Calculated properties

Formula  Space group  System  measured  Method  Remark  Result
MgTe  F-43m  -  band gap = 3.6 eV  GW (G₀W₀@PBEsol)  -  theoretical E_g^dir 3.664 eV
α-lithium aluminate  R-3m, no. 166  -  LiAlO2 (P41212): volume = 10.52 Å³/atom (diffraction)  AM05  -  atomic volume 8.1 Å³/atom
hexagonal nickel antimonide  -  -  -  PBEsol  -  DOS within ~0.2 eV of E_F 0.509 states/eV per atom; Drude plasma energy ħω_p averaged over directions 6.345 eV; ab-plane unscreened plasma frequency 6.516 eV; free-carrier plasma energy in the c direction 5.988 eV; directionally averaged resistivity–mean free path product 9.735 10⁻¹⁶ Ω m²; (ρλ)_ab 9.514 10⁻¹⁶ Ω m²
WMoIrCu  Pmm2  -  -  LDA  -  DOS within ~0.2 eV of E_F 0.662 states/eV per atom; ⟨v_F⟩ 4.142 10⁵ m/s
zincblende gallium antimonide  -  under 4 GPa pressure  -  PBEsol  -  atomic volume 26.7 Å³/atom
w-boron nitride  P6₃mc, no. 186  -  BN (hexagonal, P63/mmc): band gap = 5.9 eV (direct)  HSE06@PBE  -  theoretical E_g 6.57 eV
yttrium scandium aluminum nitride YScAlN₃  P3m1, no. 156  under biaxial strain of -1% in the (0001) plane  -  GW (G₀W₀@PBE)  -  theoretical E_g^dir 2.244 eV
BeZnS2  P-4m2  -  -  PBE  -  θ_D^el 474.3 K
TaTiCo6  P-6m2  -  -  r²SCAN  -  E_form -0.06 eV atom⁻¹
B1 cadmium selenide  -  -  -  AM05  -  ⟨v_F⟩ 4.311 10⁵ m/s; ΔE relative to the WZ phase 131.7 meV atom⁻¹
barium tritelluride (BaTe₃)  P-42₁m, no. 113  -  -  SCAN  doubtful: this method may have relaxed the cell to another structure than the given one  m_e* 0.42 m_e
B1 sodium hydride  -  -  -  PBE  -  m_e* 0.48 m_e
Al₂AsSb  P-4m2, no. 115  under biaxial strain of +0.75% in the (001) plane  -  LDA  -  orientationally averaged effective hole mass (harmonic average) 0.174 m_e
rock-salt MgS  Fm-3m  -  volume = 17.61 Å³/atom (diffraction)  LDA  -  atomic volume 16.9 Å³/atom
molybdenum (Mo)  Im-3m, no. 229  under 5 GPa pressure  Mo (Im-3m): product of resistivity and mean free path = 6.2 10⁻¹⁶ Ω m² (film, 295 K, by Fuchs' model, Fuchs-Sondheimer fit of resistivity against thickness); Mo (Im-3m) at ambient pressure: plasma energy = 5.78 eV (from infrared Drude fit, optical)  WC  -  DOS within ~0.2 eV of E_F 0.618 states/eV per atom; ⟨v_F⟩ 8.110 10⁵ m/s; Drude plasma energy ħω_p averaged over directions 9.049 eV; directionally averaged resistivity–mean free path product 5.696 10⁻¹⁶ Ω m²
In3BP4  P-43m  -  -  rSCAN  -  atomic volume 21.5 Å³/atom